Computed values

We ran r²SCAN on ruthenium-99 Mössbauer spectra of 6H-perovskite Ba3CaRu2O9 and found that its Ru isomer shift relative to Ru metal is 0.09 mm/s, its Ru Mössbauer quadrupole coupling constant e²qQ is -0.02 mm/s, its Ru-site V_zz is -0.30 ×10²¹ V/m² and its η_Q(Ru) is 0.00.
We ran r²SCAN on Ti4AlSnN2 (titanium aluminum tin nitride) [P-6m2] and found that its density of states at the Fermi level is 0.46 per eV per atom.
When Sr3Zn4Ga2 [C2/m] is calculated with r²SCAN, the Zn 3d orbital occupancy per atom is 10, the centroid of the occupied Zn 3d PDOS (E_F = 0) is -7.54 eV, the Ga 4s orbital occupancy per atom is 1.6, the centroid of the occupied Ga 4s PDOS (E_F = 0) is -6.34 eV, the Ga 4p orbital occupancy per atom is 3.6 and the centroid of the occupied Ga 4p PDOS (E_F = 0) is -2.28 eV.
We ran r2SCAN shifted to the HSE06 gap on AlPO4 [P2_1] and found that its n_∞ is 1.44, its optical permittivity ε_opt is 2.08, its n at 589 nm is 1.45, its optical anisotropy Δn in the long-wavelength limit is 0.004, its birefringence Δn at 589 nm is 0.004 and its Abbe value is 89. Measurements on AlPO4 (P3221) find an electronic permittivity of 2.32 (in the basal plane, optical value quoted from Weber's handbook). Measurements on AlPO4 (berlinite, hexagonal, P3121) find a refractive index of 1.529 (at 589 nm).